DFT results

Crystal  Space group  System  measured  Theory  Result
CdMg2Se3  Cc  element: Cd  -  r²SCAN+rVV10, harmonic  lowest optical phonon at Γ (negative if imaginary) by r2SCAN 42 cm⁻¹; highest phonon at Γ without the LO shift by r2SCAN 302 cm⁻¹; lowest phonon among the waves that double the cell (negative if imaginary) by r2SCAN 33 cm⁻¹; most imaginary phonon (negative, or 0 if there is none) by r2SCAN 0 cm⁻¹; top of the phonon spectrum by r2SCAN 327 cm⁻¹; mean phonon frequency by r2SCAN 170 cm⁻¹
ZrNbSi  I4/mmm  -  -  r²SCAN, harmonic  lowest optical phonon at Γ (negative if imaginary) by r2SCAN 139 cm⁻¹; highest phonon at Γ without the LO shift by r2SCAN 349 cm⁻¹; lowest phonon among the waves that double the cell (negative if imaginary) by r2SCAN 49 cm⁻¹; most imaginary phonon (negative, or 0 if there is none) by r2SCAN 0 cm⁻¹; top of the phonon spectrum by r2SCAN 363 cm⁻¹; mean phonon frequency by r2SCAN 227 cm⁻¹
AgInTi4  Cmmm  -  -  r²SCAN, harmonic  lowest optical phonon at Γ (negative if imaginary) by r2SCAN 103 cm⁻¹; highest phonon at Γ without the LO shift by r2SCAN 306 cm⁻¹; lowest phonon among the waves that double the cell (negative if imaginary) by r2SCAN 66 cm⁻¹; most imaginary phonon (negative, or 0 if there is none) by r2SCAN 0 cm⁻¹; top of the phonon spectrum by r2SCAN 306 cm⁻¹; mean phonon frequency by r2SCAN 181 cm⁻¹
Cu3Ga3Se8Sn  P-4  -  -  r²SCAN, harmonic  lowest optical phonon at Γ (negative if imaginary) by r2SCAN 56 cm⁻¹; highest phonon at Γ without the LO shift by r2SCAN 251 cm⁻¹; lowest phonon among the waves that double the cell (negative if imaginary) by r2SCAN 33 cm⁻¹; most imaginary phonon (negative, or 0 if there is none) by r2SCAN 0 cm⁻¹; top of the phonon spectrum by r2SCAN 258 cm⁻¹; mean phonon frequency by r2SCAN 151 cm⁻¹
Mn2Rh  I4/mmm  -  -  r²SCAN, harmonic  lowest optical phonon at Γ (negative if imaginary) by r2SCAN 193 cm⁻¹; highest phonon at Γ without the LO shift by r2SCAN 263 cm⁻¹; lowest phonon among the waves that double the cell (negative if imaginary) by r2SCAN 105 cm⁻¹; most imaginary phonon (negative, or 0 if there is none) by r2SCAN 0 cm⁻¹; top of the phonon spectrum by r2SCAN 263 cm⁻¹; mean phonon frequency by r2SCAN 182 cm⁻¹
CaF6Zn2  C2/m  element: F  -  r²SCAN, harmonic  lowest optical phonon at Γ (negative if imaginary) by r2SCAN 77 cm⁻¹; highest phonon at Γ without the LO shift by r2SCAN 491 cm⁻¹; lowest phonon among the waves that double the cell (negative if imaginary) by r2SCAN -52 cm⁻¹; most imaginary phonon (negative, or 0 if there is none) by r2SCAN -52 cm⁻¹; top of the phonon spectrum by r2SCAN 524 cm⁻¹
β-Ge3N4  P63/m  -  Ge3N4 (Fd-3m): highest zone-centre phonon 854 cm⁻¹ (polycrystal, Raman)  r²SCAN, harmonic  lowest optical phonon at Γ (negative if imaginary) by r2SCAN 113 cm⁻¹; highest phonon at Γ without the LO shift by r2SCAN 916 cm⁻¹; lowest phonon among the waves that double the cell (negative if imaginary) by r2SCAN 56 cm⁻¹; most imaginary phonon (negative, or 0 if there is none) by r2SCAN 0 cm⁻¹; top of the phonon spectrum by r2SCAN 930 cm⁻¹; mean phonon frequency by r2SCAN 476 cm⁻¹
BaZn2(AsO4)2  P21/c  -  -  r²SCAN, harmonic  lowest optical phonon at Γ (negative if imaginary) by r2SCAN 43 cm⁻¹; highest phonon at Γ without the LO shift by r2SCAN 894 cm⁻¹; lowest phonon among the waves that double the cell (negative if imaginary) by r2SCAN 31 cm⁻¹; most imaginary phonon (negative, or 0 if there is none) by r2SCAN 0 cm⁻¹; top of the phonon spectrum by r2SCAN 911 cm⁻¹; mean phonon frequency by r2SCAN 366 cm⁻¹